DFT results

With GAM, we obtain for cubic pyrochlore calcium pyrotantalate a calculated smallest valence-to-conduction band gap at the same k-point of 2.263 eV. With LAK, we obtain for Hf₂AgCu [#99] a formation energy of 0.0 eV atom⁻¹. With HSE06, we obtain for Rb₂ZrClI₃Br₂ [#8] (+2% uniaxial strain along [001]) a calculated Eg of 3.0 eV. With PBEsol, we obtain for disilver trioxide [#43] (-3% biaxial strain in the (100) plane, other dimensions held) an elastic strain energy of 16.55 meV/atom and an average in-plane stress (σxx + σyy)/2 (tensile > 0) of -7.688 GPa. With AM05, we obtain for LaCoAl₅ [#123] (at 4.5 GPa) a density of states within about 0.2 eV of the Fermi energy of 0.267 states/eV per atom. With MS2, we obtain for ScInTe2 [C2/m] a density of states within about 0.4 eV of the Fermi energy of 0.319 states/eV per atom. With PBEsol, we obtain for ScMoN₃ [#26] (remark: doubtful) a static k value of 38. With optB88-vdW, we obtain for In₂AlGa₃Sb₆ [#1] (remark: doubtful: it includes the strain energy of another functional's geometry) a formation energy of -0.1 eV atom⁻¹. Calculations on ordered In₀.₄Sc₀.₆N [#12] with r2SCAN+rVV10 (remark: doubtful: it includes the strain energy of another functional's geometry) yield a formation energy of -1.4 eV atom⁻¹. With TASK, we obtain for Rb₂SiH₆ [#225] (on the lattice of Cs2SiH6) a calculated Eg of 4.4 eV. Calculations on Mg₂AgGaSe₄ [#121] with SevenNet-0+D3(BJ) (machine-learned potential) (remark: without LO-TO splitting) yield a highest Γ-point phonon frequency of 267 cm⁻¹. With vdW-DF-C09, we obtain for Y2SbAs [P4/mmm] an average volume per atom of 26 Å³/atom. With WC, we obtain for TiPH [#216] a density of states within about 0.2 eV of the Fermi energy of 0.659 states/eV per atom and an average band velocity magnitude at EF of 2.485 10⁵ m/s. With HISS, we obtain for In₂S₂Se [#44] a calculated Eg of 1.6 eV. Calculations on rock-salt scandium mononitride (+3% uniaxial strain along [111]) with LDA yield a lowest optical-branch frequency at the BZ center (negative for an imaginary mode) of 292.1 cm⁻¹. With r2SCAN+SOC, we obtain for CuSi [#71] an average volume per atom of 14 Å³/atom. With r²SCAN, we obtain for YNiB₂ [#38] (+0.75% uniaxial strain along [100]) a lowest optical-branch frequency at the BZ center (negative for an imaginary mode) of 144.7 cm⁻¹. With r²SCAN, we obtain for Ni₂Te [#194] (remark: without LO-TO splitting) a highest Γ-point phonon frequency of 227 cm⁻¹. Calculations on Heusler TiPd2Sn [Fm-3m] with r²SCAN yield a formation energy of -0.6 eV atom⁻¹. Calculations on WSi₂C₃ [#44] (+1.5% uniaxial strain along [001]) with WC yield a density of states within about 0.2 eV of the Fermi energy of 0.437 states/eV per atom. With PET-MAD-S 1.6 (machine-learned potential), we obtain for ordered Ba₀.₅Sr₀.₅F [#166] (+1.5% biaxial strain in the (0001) plane) a lowest optical-branch frequency at the BZ center (negative for an imaginary mode) of 76.28 cm⁻¹. With PET-MAD-S 1.6 (machine-learned potential), we obtain for HfRu2B2 [I4/mmm] an average volume per atom of 12 Å³/atom. With HSE06, we obtain for HfTiGe₂O₈ [#82] a calculated smallest valence-to-conduction band gap at the same k-point of 4.363 eV. With r²SCAN, we obtain for K₂HOCl [#11] (-1% uniaxial strain along [001]) a unit-cell parameter a of 6.397 Å, a lattice parameter b of 4.223 Å, a c-axis lattice parameter of 8.081 Å, a volumetric mass density of 2.081 g/cc, an average nearest-neighbor distance of 2.025 Å and a shortest bond length from Cl to its first coordination sphere of 2.919 Å. Calculations on TiIr [#65] (+1.5% biaxial strain in the (001) plane, other dimensions held) with MACE-MPA-0 (machine-learned potential) (remark: without LO-TO splitting) yield a highest Γ-point phonon frequency of 260 cm⁻¹. With PET-MAD-S 1.6 (machine-learned potential), we obtain for Hf2ZrZn3Al6 [C2/m] a Hill-averaged shear modulus GH of 74.68 GPa, a polycrystalline Young's modulus (Hill) of 179.7 GPa, a maximum phonon frequency at Γ (simulation cell) of 358.6 cm⁻¹, a mixing enthalpy with respect to P4/mmm HfZnAl₂ and P4/mmm ZrZnAl₂ of -0.859 meV/atom, a Poisson's ratio (Hill) of 0.203 and a longitudinal wave speed cL in a polycrystal of 5.426 km/s. Calculations on HfV₂N [#129] (on the lattice of TiV2N) with rSCAN yield a density of states within about 0.2 eV of the Fermi energy of 0.849 states/eV per atom. With r²SCAN, we obtain for KNaZn₂Sb₂ [#164] a formation energy of -0.5 eV atom⁻¹. Measurements on Al3Zr (I4/mmm) find a volume of 17.28 Å³/atom (diffraction). Calculations on zirconium trialuminide [#123] with r²SCAN yield an average volume per atom of 18 Å³/atom. With HSE06+D3(BJ), we obtain for HfTiSnS₆ [#146] a calculated smallest valence-to-conduction band gap at the same k-point of 1.568 eV and a harmonic average of the effective mass of holes over crystal directions of 0.572 m0. With rVV10, we obtain for PbZnSSe [#186] (at 3 GPa) an average volume per atom of 25 Å³/atom. Calculations on MgZn₅CdO₇ [#8] with r²SCAN yield a calculated smallest valence-to-conduction band gap at the same k-point of 1.122 eV.